Formula	Space group	Case	Method	Remark	Result	experiment
KBrCl2	R-3m	-	r2SCAN	-	electron band mass 1.21 m_0	-
monoclinic Hg3ZnS3Te	Pm	-	r²SCAN+rVV10	-	formation energy from the elements -0.36 eV/atom	-
orthorhombic Mg2HfTiAg8	Immm	-	GAM	-	density of states N(E) averaged over approximately EF ± 0.4 eV 0.550 states/eV per atom	-
tetragonal TaO	P4/nmm	-	optB88-vdW	-	volume per atom 11.5 Å3/atom	TaO (Fm-3m): volume = 10.81 Å³/atom (diffraction)
rhombohedral TiS2	R-3m	-	r²SCAN+D3(BJ)+SOC	-	volume per atom 19.7 Å3/atom	TiS2 (C2/m): volume = 39.12 Å³/atom (diffraction)
tetragonal ZrRu2Ge	P4/mmm	-	LDA	-	volume per atom 14.7 Å3/atom	-
RbMgAgTe2	I-4m2	-	r2SCAN	-	formation energy from the elements -0.92 eV/atom	-
HfMo2C3	P-3m1	-	SevenNet-l3i5 (machine-learned potential)	-	GH 126.1 GPa; Young's modulus (Voigt–Reuss–Hill average) 334.0 GPa; stiffness matrix element C11 495.2 GPa; stiffness matrix element C12 224.8 GPa; stiffness matrix element C13 254.7 GPa; stiffness matrix element C33 402.4 GPa	-
trigonal SrCa2N2	P-3m1	-	PBEsol	-	incompressibility 69 GPa	-
BeCd2O3	Imm2	-0.8% biaxial strain in the (001) plane	DD-RSH-CAM	-	calculated Eg 2.92 eV	-
KAu2P2	I4/mmm	-	PBEsol	-	minimum optical phonon frequency ω_min at the Γ point (imaginary modes negative) 35.14 cm^-1	-
AgCuAl2S4	I-42m	-	LDA	-	hole effective mass (harmonic mean over directions) 0.512 m_0; GH 28.57 GPa; Young's modulus (Voigt–Reuss–Hill average) 77.61 GPa; stiffness matrix element C11 116.1 GPa; stiffness matrix element C12 82.64 GPa	-
hexagonal AsTeCl	P63mc	-	LC-ωPBE	-	calculated minimum direct band gap 5.660 eV	-
tetragonal Mo3B2	P4/mbm	-	SevenNet-0 (machine-learned potential)	-	volume per atom 11.6 Å3/atom	-
m-ZrO2	-	-	PET-OMAD-S (machine-learned potential)	without LO-TO splitting	ω_max(Γ) 725 cm^-1	highest zone-centre phonon = 753 cm⁻¹ (monoclinic, powder, Raman spectroscopy)
tetragonal Ag2HgSnSe4	I-42m	-	rev-vdW-DF2	without LO-TO splitting	ω_max(Γ) 206 cm^-1	-
cubic Mg6TiO8	Fm-3m	-	LDA	-	volume per atom 9.6 Å3/atom	-
InGa2AlSb4	I-4	+1% uniaxial strain along [110]	PET-MAD-S 1.6 (machine-learned potential)	-	volume per atom 30.6 Å3/atom	-
tetragonal Zr2NiIn	P4/mmm	-	r2SCAN	-	minimum optical phonon frequency ω_min at the Γ point (imaginary modes negative) 91.19 cm^-1	-
rhombohedral In3Al2NP4	R3m	-	GFN1-xTB (tight binding)	-	volume per atom 22.3 Å3/atom	-
triclinic Mg4Cd2Te3S3	P1	-	r2SCAN	-	minimum optical phonon frequency ω_min at the Γ point (imaginary modes negative) 40.26 cm^-1; direction-averaged optical dielectric constant 5.066; isotropically averaged refractive index n(λ → ∞) 2.251	-
monoclinic Hg2Zn2Se3Te	Cm	-	PET-OMAD-S (machine-learned potential)	-	minimum optical phonon frequency ω_min at the Γ point (imaginary modes negative) 19.63 cm^-1	-
LaCoAl5	P4/mmm	at 1.5 GPa	PBEsol	without LO-TO splitting	ω_max(Γ) 382 cm^-1	-
trigonal In3AlAsSb3	P3m1	-	PBEsol	-	incompressibility 48 GPa	-
tetragonal CaZn3Ge	P4mm	-	HSE06	-	minimum optical phonon frequency ω_min at the Γ point (imaginary modes negative) 74.25 cm^-1	-
cubic LiCa4B3N6	Im-3m	-	HSE06	without LO-TO splitting	ω_max(Γ) 1775 cm^-1	-
cubic MnIn4	Im-3m	-	PBEsol	-	calculated Eg 0.00 eV	-
Heusler HfCo2Ga	-	under uniaxial strain of -2% in the [111] direction	LDA (VWN)	-	density of states N(E) averaged over approximately EF ± 0.2 eV 0.654 states/eV per atom; Fermi velocity averaged over the Fermi surface 2.872 10⁵ m/s; spin polarization ratio near the Fermi energy 23.69 %; largest atomic spin magnetic moment 0.439 Bohr magnetons	-
tetragonal Mg6CdZnSe8	P4/mmm	-	TASK	-	calculated Eg 0.71 eV	-
tetragonal LuMgTi4Co6	I4/mmm	-	PET-OMat-S (machine-learned potential)	-	stiffness matrix element C44 59.66 GPa; Poisson's ratio νH in the Hill approximation 0.310; longitudinal acoustic velocity (polycrystalline average) 5.294 km/s; transverse sound velocity vt of the polycrystalline aggregate 2.776 km/s; θD from the mean sound velocity 383.6 K	-
SrBeSbH	P3m1	+3% uniaxial strain along [0001]	SOGGA11	-	volume per atom 20.8 Å3/atom	-
tetragonal LaAu2Cd2	I4/mmm	-	HSE06	-	minimum optical phonon frequency ω_min at the Γ point (imaginary modes negative) 54.88 cm^-1	-